[PBEsol] MgCdSeS [No. 7]: polycrystalline longitudinal sound velocity = 4.049 km s⁻¹, polycrystalline transverse sound velocity = 1.948 km s⁻¹, θ_D from elastic constants = 224.8 K
[PBEsol] Hf4InAl [P-6m2]: average volume per atom = 20.2 Å3/atom
[PET-MAD-S 1.6 (machine-learned potential)] wurtzite cadmium(II) selenide, under uniaxial strain of -0.75% in the [11-20] direction: average volume per atom = 28.8 Å3/atom [lab value: unstrained CdSe (P63mc): volume = 28.05 Å³/atom (diffraction)]
[PBEsol] Li3Ta2NbO9 [No. 65]: lowest zone-centre optic mode frequency (negative when imaginary) = -215.5 cm-1, mean high-frequency relative permittivity = 5.417, static refractive index n(0) averaged over directions = 2.327
[mBEEF] MgZn2S2Te [No. 156]: direction-averaged hole mass m_h (harmonic mean) = 0.326 m_e
[HSE03] Mn3FeAl4 [No. 123] (remark: doubtful: it relaxed to a cell whose proportions differ from the given one's by over 8%): C13 = 79.51 GPa, C33 = 108.8 GPa, C44 = 81.02 GPa, largest on-site spin moment = 4.114 μ_B, Poisson's ratio (Voigt–Reuss–Hill average) = 0.303, polycrystalline longitudinal sound velocity = 5.711 km s⁻¹
[PBEsol] Cd2ZnTe3 [No. 36]: calculated direct gap E_g,dir = 0.784 eV
[r2SCAN] germanous oxide [No. 198]: average volume per atom = 14.4 Å3/atom